Calculations on cubic Al2 N1 O1 Sc6 (space group Fm-3m, No. 225) with r2SCAN meta-GGA yield a heat of formation of -1.42 eV atom⁻¹.
With PET-OMat-S (machine-learned potential), we obtain for Mg4IrPtIn2 (space group P-6m2) a lowest zone-center optical phonon frequency (negative if imaginary) of 52.75 cm-1.
With DFT (PBEsol), we obtain for rhombohedral Al2 As1 In2 N3 (space group R3m, No. 160) a volume of 15.4 Å3/atom.
Calculations on tetragonal Ir1 Nb6 Pd1 (space group I4/mmm, No. 139) with PET-OMat-S (machine-learned potential) yield a lowest zone-center optical phonon frequency (negative if imaginary) of -29.59 cm-1.
With DFT (PBEsol), we obtain for orthorhombic Cu1 K1 S1 (space group Cmcm, No. 63) a volume of 30.1 Å3/atom.
With r2SCAN meta-GGA, we obtain for rhombohedral C2 Ca1 N4 Zn1 (space group R-3m, No. 166) ((1+1) SL) a CBM effective mass of 0.69 m0.
Calculations on orthorhombic Ca2 Mg1 Pd2 (space group Immm, No. 71) with MACE-MPA-0 (machine-learned potential) yield a heat of formation of -0.67 eV atom⁻¹.
Calculations on trigonal Mo1 Nb4 V1 (space group P-3m1, No. 164) with r²SCAN+SOC yield a volume of 16.8 Å3/atom.
With HSE06 hybrid DFT, we obtain for RbCuO2 (space group Cmcm) a volume of 19.7 Å3/atom. Experiment gives it a volume of 19.50 Å³/atom (diffraction).
Calculations on In2GaNSb2 (space group P3m1) with r2SCAN meta-GGA yield a cell length a of 4.149 angstrom, a c-axis lattice parameter of 10.47 angstrom, a ρ_calc of 5.926 g cm⁻³, a mean distance to the closest neighbouring atom of 2.422 angstrom, a smallest first-neighbour distance of antimony of 2.587 angstrom and a longest Sb–X distance (X = first-shell neighbor) of 2.874 angstrom.
With MACE-MPA-0 (machine-learned potential), we obtain for cubic As4 Ni1 Pd3 Zn4 (space group P-43m, No. 215) a heat of formation of -0.28 eV atom⁻¹.
With HSE06 hybrid DFT, we obtain for tetragonal Al1 Cd2 Na1 S4 (space group I-42m, No. 121) a theoretical smallest direct gap of 3.125 eV, a directional harmonic mean hole mass ⟨1/mh*⟩⁻¹ of 0.827 m0, a G_VRH of 17.48 GPa, a Young's modulus (Voigt–Reuss–Hill average) of 47.08 GPa, an elastic stiffness coefficient c11 of 75.80 GPa and an elastic stiffness coefficient c12 of 43.68 GPa.
Calculations on In3Al2PAs4 (space group R3m) with DFT (PBEsol) yield a CBM effective mass of 0.04 m0.
Calculations on Rb2ZrBr6 (space group I4/m) with DFT-LDA yield a volume of 30.6 Å3/atom.
Calculations on trigonal Ca1 Cu2 P2 (space group P-3m1, No. 164) with PET-OMAD-S (machine-learned potential) yield a G_VRH of 34.65 GPa, a Young's modulus (Voigt–Reuss–Hill average) of 91.00 GPa, an elastic stiffness coefficient c11 of 135.8 GPa, an elastic stiffness coefficient c12 of 56.09 GPa, an elastic stiffness coefficient c13 of 56.80 GPa and an elastic stiffness coefficient c33 of 120.6 GPa.
With DFT (PBEsol), we obtain for tetragonal Co1 Ni1 Ru4 (space group P4/mmm, No. 123) an elastic stiffness coefficient c33 of 435.5 GPa, an elastic stiffness coefficient c44 of 211.4 GPa, a ν_VRH of 0.258, a vL (polycrystal) of 6.787 km/s, a transverse sound velocity vt of the polycrystalline aggregate of 3.876 km/s and a Debye temperature from elastic constants of 554.3 K.
With DFT (PBEsol), we obtain for orthorhombic Ba6 Ca3 Mg1 Sr2 (space group Imm2, No. 44) a theoretical electronic band gap of 0.00 eV.
Calculations on orthorhombic ordered Sn₀.₅Ge₀.₄Si₀.₁ (space group Imm2, No. 44) (4 GPa) with SG4 yield a density of states within about 0.2 eV of the Fermi energy of 0.085 states/eV per atom.
Calculations on BaMgO2 (space group P4/nmm) with AM05 yield a volume of 15.0 Å3/atom.
With HSEsol, we obtain for monoclinic Ge1 Ru1 Zr2 (space group P2₁/m, No. 11) a volume of 18.3 Å3/atom.
With PET-OMat-S (machine-learned potential), we obtain for tetragonal Cu2 Mn1 Pt1 (space group I4/mmm, No. 139) a volume of 13.4 Å3/atom.
With HSE03, we obtain for orthorhombic ordered Mg₀.₅Cd₀.₅Se₀.₅S₀.₅ (space group Pmm2, No. 25) ((001) in-plane biaxial strain of -0.75%) a theoretical electronic band gap of 1.44 eV.
Calculations on tetragonal Ca1 N2 Si1 (space group I-42d, No. 122) with DD-RSH-CAM yield a theoretical electronic band gap of 6.13 eV. Experimentally, Ca1 N2 Si1 (Pbca) has an optical gap of 4.5 eV (at an unstated temperature, by diffuse reflectance).
Calculations on W3NbC2N2 (space group Pmm2) (on the lattice of Ta3NbC2N2) with r2SCAN meta-GGA yield an electron-phonon coupling constant λ of 0.527 and an electron mean free path at 300 K of 5.662 nm.
Calculations on monoclinic ordered Ta₀.₅Nb₀.₅Pt (space group C2/m, No. 12) ((001) in-plane biaxial strain of +0.8%) with r2SCAN meta-GGA (remark: without LO-TO splitting) yield a highest optical phonon frequency at Γ of 213 cm-1.
Calculations on rhombohedral As1 Cl6 K2 Tl1 (space group R3, No. 146) with HSE06 hybrid DFT yield a cell length a of 7.579 angstrom, a ρ_calc of 2.939 g cm⁻³ and a mean distance to the closest neighbouring atom of 2.696 angstrom.
With r²SCAN+SOC, we obtain for monoclinic As1 Sn1 (space group C2/m, No. 12) a theoretical electronic band gap of 0.28 eV.
With MACE-MPA-0 (machine-learned potential), we obtain for tetragonal Co1 Ti2 (space group I4/mcm, No. 140) a heat of formation of -0.28 eV atom⁻¹.
Calculations on rhombohedral Pb1 S1 Se1 Sn1 (space group R3m, No. 160) (4.5 GPa) with r2SCAN meta-GGA yield a cell length a of 4.141 angstrom, a c-axis lattice parameter of 20.28 angstrom, a ρ_calc of 7.228 g cm⁻³, a mean distance to the closest neighbouring atom of 2.891 angstrom, a smallest first-neighbour distance of lead of 2.928 angstrom and a longest Pb–X distance (X = first-shell neighbor) of 3.002 angstrom.
With PET-OMat-S (machine-learned potential), we obtain for cubic Sn1 Zn1 Zr6 (space group Pm-3, No. 200) a lowest zone-center optical phonon frequency (negative if imaginary) of 97.21 cm-1.
With PBEsol+SOC, we obtain for monoclinic Cl2 V1 (space group C2/m, No. 12) a maximum atom-resolved spin moment of 2.499 μB and a maximum on-site orbital magnetic moment (absolute value) of 0.030 μB.
With PET-MAD-S 1.6 (machine-learned potential), we obtain for Ti4VMo3C4 (space group R3m) (remark: without LO-TO splitting) a highest optical phonon frequency at Γ of 767 cm-1.